orthorhombic Ru$_3$Rh (No. 63), (001) surface plane, film 8.6 angstroms in thickness by DFT (PBE) -> ⟨d$_{NN}$⟩ 2.595 Å, separation of the film's two opposite outermost atomic planes 6.459 Å, closest atom–atom distance 2.574 Å
monoclinic Hf$_3$Zr$_3$SiC$_2$N$_3$ (No. 8), (010) surface plane, film 5.0 angstroms in thickness by DFT (PBEsol) -> E$_{vac}$ − E$_F$ 3.28 eV
orthorhombic CdHg$_2$Zn$_2$Te$_5$ (No. 44) by Stillinger-Weber (force field) -> atomic volume 31.5 Å3/atom
orthorhombic CaBi$_2$ (No. 63), (001) surface plane, film 9.1 angstroms in thickness by DFT (PBEsol) -> ⟨d$_{NN}$⟩ 3.114 Å, separation of the film's two opposite outermost atomic planes 6.871 Å, closest atom–atom distance 3.013 Å
inverse spinel Cd2SnO4 (Imma) by DFT (PBEsol) -> a-axis lattice constant 6.417 Å, lattice parameter b 6.488 Å, cell parameter along the c axis 9.458 Å
rhombohedral LaOF (R-3m) by DFT (PBEsol) -> enthalpy of formation -3.90 eV atom⁻¹ [experiment: formation enthalpy = -1211 kJ/mol (powder, 298 K, oxide melt drop solution calorimetry)]
rhombohedral Ga$_2$PSb (No. 166), (11$\bar{2}$0) surface plane, film 5.6 angstroms in thickness by optB88-vdW (remark: doubtful: it includes the strain energy of another functional's geometry) -> γ$_{surf}$ 0.66 J m-2
trigonal In$_2$AlSb$_2$As (No. 156), (11$\bar{2}$0) surface plane, film 6.6 angstroms in thickness by HSEsol -> electron affinity (EA) 4.57 eV